Ag3 I2 Na3 O2 [P$\bar{4}$m2], -2% biaxial strain in the (001) plane
functional: GGA-PBEsol
strain energy: 2.922 meV per atom
average in-plane stress (tensile positive): -1.155 GPa

Cd1 Hg1 S1 Te1 [P3m1]
functional: Stillinger-Weber (force field)
remark: without LO-TO splitting
highest optical phonon frequency at Γ: 328 cm⁻¹

BP [F-43m], on the lattice of BAs
functional: HSE06@PBE
calculated band-gap energy: 2.14 eV
experimental value: unstrained BP (adamantine, F-43m): band gap 2.0 eV (300 K)

C2 Si1 Ti3 [P6$_3$/mmc]
functional: DFT-LDA
density of states within about 0.4 eV of the Fermi energy: 0.311 states/eV per atom

Ba1 F1 I1 [F$\bar{4}$3m], at 4 GPa
functional: SevenNet-0+D3(BJ) (machine-learned potential)
C11: 62.00 GPa
C12: 40.03 GPa
C44: -102.9 GPa

TaNb2WC2 [P3m1], P3m1 order with 20% unlike pairs
functional: optB86b-vdW
density of states within about 0.4 eV of the Fermi energy: 0.392 states/eV per atom

WMo2S6, sheet
functional: HSE
calculated band-gap energy: 2.08 eV

In3AsSb2 [I-4m2]
functional: rSCAN
calculated band-gap energy: 0.00 eV

C1 Ge7 [P3m1]
functional: GGA-PBE
bulk modulus B$_0$: 69 GPa

As1 In2 N1 [R3m], -0.5% biaxial strain in the (11-20) plane
functional: GGA-PBE
calculated band-gap energy: 0.00 eV

TaNbWC3 [Imm2]
functional: PET-OMat-S (machine-learned potential)
atomic volume: 11.1 Å³/atom

InPbSi [P63/mmc]
functional: GGA-PBEsol
calculated band-gap energy: 0.00 eV

indium copper oxide In$_3$Cu$_5$O$_4$ [Cm]
functional: r²SCAN
atomic volume: 15.8 Å³/atom

copper vanadium sulfide CuV$_2$S$_4$ [Fd$\bar{3}$m]
functional: GGA-PBEsol
a-axis lattice constant: 9.706 Å
D$_{calc}$: 4.266 g/cm³
mean NN distance: 2.246 Å
minimum distance from S to its nearest neighbors: 2.194 Å
longest S–X distance (X = first-shell neighbor): 2.374 Å
experimental value: a = 9.82 Å (cubic normal spinel, 150 K, synchrotron powder XRD Rietveld), density 4.12 g/cm³ (spinel, X-ray density)

Au [Fm-3m]
functional: GGA-PBEsol
atomic volume: 17.0 Å³/atom
experimental value: volume 16.96 Å³/atom (diffraction)

rubidium manganese fluoride Rb$_2$MnF$_6$ [Fm$\bar{3}$m], +0.8% biaxial strain in the (111) plane
functional: HSEsol
magnetic moment: 0.33 μB per atom